According to hybrid DFT (HSE06), SnSb2Te4 [R-3m] has a computed band gap of 0.46 eV.
According to DFT (PBEsol), In₂Te₅ [I4/m] (-4.5% biaxial strain parallel to (001), zero out-of-plane strain) (remark: doubtful) has a mean electronic relative permittivity of 22.01 and a long-wavelength refractive index (mean over directions) of 4.691.
At the rVV10 level, Sb₄Se₃ [R-3m] shows a formation energy of -0.19 eV per atom.
At the DFT (r2SCAN) level, TaGdO₄ [P2/c] ((001) in-plane biaxial strain of +1%) shows a net magnetic moment of 1.17 μB per atom. Experiment gives unstrained TaGdO4 (C2/c) a saturation moment per atom of 1.147 μB (powder, saturating magnetisation at 2 K and 9 T).